Calculated properties

According to r2SCAN, an Au dopant on a Pt site in orthorhombic Al6CuPt (Pmmm) (16.7% Au) has a lattice constant c of 7.687 Å, a mean distance from the doped site to its 12 nearest neighbours of 2.731 Å and a change in volume per atom of 0.560 %.
At the PBEsol level, trigonal PdPtTe3Se (P3m1) shows a computed band gap of 0.0 eV.
According to optB88-vdW, rhombohedral AlRh3La2 (R-3m) has a density of states within about 0.4 eV of the Fermi level of 0.432 states/eV per atom.
According to PBEsol, the tetragonal ZnLa8 (110) surface (I4/mmm) (7.5 Å film) has a density of states within about 0.2 eV of the Fermi level of 1.575 states/eV per atom.
According to r2SCAN, cubic Rh7Ti (Fm-3m) has a lattice constant a of 7.618 Å.
At the r2SCAN level, the (010) surface of La2PtAs (Cmcm) (11.8 Å film) shows a work function of 3.4 eV.
According to HSE12, monoclinic Ni4Pd6RuFe (C2/m) has a volume of 14 Å³ per atom.
At the HSE06 level, a neutral As vacancy defect (site 2 of 4) in monoclinic Al3Ga5As4Sb4 (Cm) (32-atom cell) shows a computed gap between filled and empty levels of 0.000 eV.
At the PBEsol level, trigonal VTaN (P3m1) shows an elastic Debye temperature of 506.8 K.
According to r2SCAN, monoclinic Ti6C5O (C2/m) has a volume of 10 Å³ per atom.
At the HSE06 level, a neutral Bi-on-Au antisite in Cs2AuBi (Cmcm) (32-atom cell, from the pure elements) (remark: doubtful: it includes the strain energy of another functional's geometry) shows a defect formation energy of 0.9 eV.
According to PBEsol+DMFT, the (100) surface of RhCu3 (I4/mmm) (7.3 Å film) has a largest lasting moment of a d shell in the paramagnet of 0.268 μB, a largest instantaneous moment of a d shell of 1.141 μB and a mass enhancement of the quasiparticles of 1.241.
According to r2SCAN, the orthorhombic Pd2Mg (001) surface (Pnma) (4.1 Å film) (remark: doubtful) has a density of states within about 0.2 eV of the Fermi level of 0.552 states/eV per atom.
At the PBEsol level, tetragonal PdHo2BaO5 (P4/mbm) shows a lattice constant a of 6.463 Å, a lattice constant c of 5.811 Å, a density of 8.944 g/cm³, a mean distance to the nearest neighbour of 2.177 Å and a shortest distance between two atoms of 1.979 Å. Measurements on it find a = 6.522, c = 5.855 Å (diffraction).
At the MACE-MPA-0+D3(BJ) (machine-learned potential) level, a neutral Ga vacancy defect in monoclinic AlGaInP3 (P21) (24-atom cell, from the pure elements) shows a defect formation energy of 3.4 eV.
According to HSE06, a (11-20) film of CuScO2 (about 10 Å thick, with Y for the outermost Sc) has an ionization potential of 3.9 eV.
According to r2SCAN, a Ti dopant on a vanadium site in hexagonal W3V2N5 (P-6m2) (1 in 8) (remark: doubtful: the cells may differ in a second way, such as a distortion that only some of them made, so their differences needn't come from the stated change) has a density of states within about 0.4 eV of the Fermi level of 0.338 states/eV per atom.
At the MS-PBEl level, the (11-20) surface of Zr2O (P-3m1) (4.9 Å film) shows a work function of 3.0 eV.
At the vdW-DF-C09 level, the rhombohedral CuAg2Co2 (11-20) surface (R3m) (8.0 Å film) shows a density of states within about 0.2 eV of the Fermi level of 1.042 states/eV per atom and a largest spin moment on one atom of 1.859 μB.
According to r²SCAN+rVV10, the monoclinic V2Ga2O7 (010) surface (C2/m) (4.3 Å film) has a largest spin moment on one atom of 0.824 μB.
At the HSE06 level, the trigonal CdTlSbBr6 (11-20) surface (P312) (7.1 Å film) shows a computed band gap of 4.1 eV.
According to PBEsol, Hf2TaNbGe2 (Immm) has a volume of 18 Å³ per atom.
According to r2SCAN, a Zr dopant on a vanadium site (site 3 of 5) in monoclinic Mo2V9 (C2/m) (3.7% Zr) has a density of states within about 0.4 eV of the Fermi level of 1.283 states/eV per atom.
At the MS-B86bl level, neutral Au on the Y site in orthorhombic Au3YCa2 (Cmmm) (24-atom cell, from the pure elements) (remark: doubtful: it includes the strain energy of another functional's geometry) shows a defect formation energy of 0.8 eV.